DFT results

FePd2Se2 (Ibam), -2.4% uniaxial strain along [010] | r2SCAN | average DOS within approximately ±0.2 eV of the Fermi level: 0.571 states/eV per atom | spin polarization near EF: 2.54 % | maximum atom-resolved spin moment: 2.790 μ_B
Rb₂HgF₆ (Fm3̄m, #225), uniaxial strain ε = -0.8% along [001] | PBEsol (remark: doubtful: the average over energy may be far from the value at the Fermi level itself, and can even change the other way) | average DOS within approximately ±0.2 eV of the Fermi level: 0.982 states/eV per atom
Fe₃Co₃Pt₂ (Pmm2, #25) | HSE06 | average DOS within approximately ±0.2 eV of the Fermi level: 0.371 states/eV per atom | spin polarization near EF: -36.98 % | maximum atom-resolved spin moment: 3.348 μ_B
TiMnSe₈ (P422, #89) | LDA | lowest zone-centre optic mode frequency (negative when imaginary): -143.9 cm⁻¹
TaAg₃Al₂ (P6₃/mmc, #194) | HSE06 | heat of formation: 0.09 eV/atom
LiAlO2 (Aem2) | MACE-MPA-0 (machine-learned potential) | heat of formation: -2.76 eV/atom; vs expt.: LiAlO2 (P41212): formation enthalpy -1190 kJ/mol (298 K, Kubaschewski's thermochemical tables)
Ba3SrMg4 (P4/mmm), +3% uniaxial strain along [001], other dimensions held | HSE12s | theoretical bandgap: 0.00 eV
Au₃Ni₅ (I4̄m2, #119) | PBEsol | elastic constant C13: 171.9 GPa | elastic constant C33: 262.6 GPa | elastic constant C44: 77.92 GPa | maximum atom-resolved spin moment: 0.528 μ_B | Hill-averaged Poisson ratio: 0.361 | longitudinal sound speed in the polycrystalline material: 4.471 km/s
Sb₂InSn (P4/mmm, #123), (001) biaxial strain, ε = -3% | PBEsol | theoretical bandgap: 0.00 eV
MgAu₅Ag₂ (I4/mmm, #139), (100) biaxial strain, ε = +0.75% | PET-OMAD-S (machine-learned potential) | V/N: 16.9 Å³/atom
IrGa (P2₁/c, #14) | PET-OMat-S (machine-learned potential) | V/N: 14.6 Å³/atom; vs expt.: IrGa (Pm-3m): volume 13.55 Å³/atom (diffraction)
Ag₅Si (Amm2, #38), uniaxial strain ε = +2% along [100] | PET-MAD-S 1.6 (machine-learned potential) | V/N: 17.0 Å³/atom
MoSSe (Cm) | rev-vdW-DF2 | V/N: 19.2 Å³/atom
BaSrSb₂O₆ (Cm, #8) | MACE-MPA-0 (machine-learned potential) | heat of formation: -2.17 eV/atom
ScAgTeSe (P2/m, #10) | PBEsol | V/N: 23.2 Å³/atom
KInAs (C2/m, #12) | r²SCANh | theoretical smallest direct gap: 1.339 eV